DFT results

Crystal & Symmetry & Method & Volume [A^3/atom] & experiment \\
\hline
NaNp$_{3}$O$_{12}$Rb$_{4}$ & I4/mmm & r²SCAN+U & 16.2 & - \\
AuCu$_{2}$Ti$_{3}$ & P4mm & DFT-r2SCAN & 15.2 & - \\
BiFrPo$_{2}$ & R$\bar{3}$m & r²SCAN+rVV10 & 44.0 & - \\
AlBaPdPt & R3m & DFT-r2SCAN & 23.6 & - \\
AuInSc$_{2}$ & P4/mmm & DFT-r2SCAN & 20.9 & - \\
BiNiIn2S6 & P21/m & r²SCAN+rVV10 & 23.9 & - \\
Hf2Ta3Ga4 & P21/c & DFT-r2SCAN & 17.4 & - \\
AmB$_{4}$Ga$_{3}$O$_{12}$ & C2 & DFT-r2SCAN & 9.8 & - \\
Eu$_{6}$O$_{12}$Ru & R$\bar{3}$ & DFT-r2SCAN & 14.1 & - \\
Cl$_{5}$HgK$_{2}$Li & Cmc2$_{1}$ & r²SCAN+rVV10 & 25.3 & - \\
AuLa$_{2}$Zn$_{3}$ & Pmm2 & DFT-r2SCAN & 23.1 & - \\
erbium vanadate & I4₁/a & DFT-r2SCAN & 11.5 & ErVO4 (I41/amd): volume 13.17 Å³/atom (diffraction) \\
Ag$_{6}$F$_{12}$Ta & R$\bar{3}$ & DFT-r2SCAN & 15.9 & - \\
AlCuRu & Cmmm & DFT-r2SCAN & 12.8 & - \\
SrCdF4 & I41/a & DFT-r2SCAN & 14.6 & - \\
YZr2 & Cmcm & DFT-r2SCAN & 26.2 & - \\
Cu$_{8}$Sc & I4/mmm & DFT-r2SCAN & 12.5 & - \\
C$_{2}$Na$_{2}$O$_{6}$Rb & C2/m & DFT-r2SCAN & 14.8 & - \\
H$_{6}$Sr$_{2}$Tc & Fm$\bar{3}$m & DFT-r2SCAN & 12.6 & - \\
Cl$_{8}$KReTl$_{2}$ & P2/m & r²SCAN+rVV10 & 28.7 & - \\
Br$_{8}$KScSn$_{2}$ & P2/m & r²SCAN+rVV10 & 33.5 & - \\
AgAu$_{2}$Ca$_{2}$In$_{3}$Y & Amm2 & DFT-r2SCAN & 23.3 & - \\
Al$_{7}$Ba$_{2}$Ga & P$\bar{4}$m2 & DFT-r2SCAN & 23.5 & - \\
Ag$_{5}$Al$_{5}$Mg$_{2}$ & Pmmm & DFT-r2SCAN & 18.3 & - \\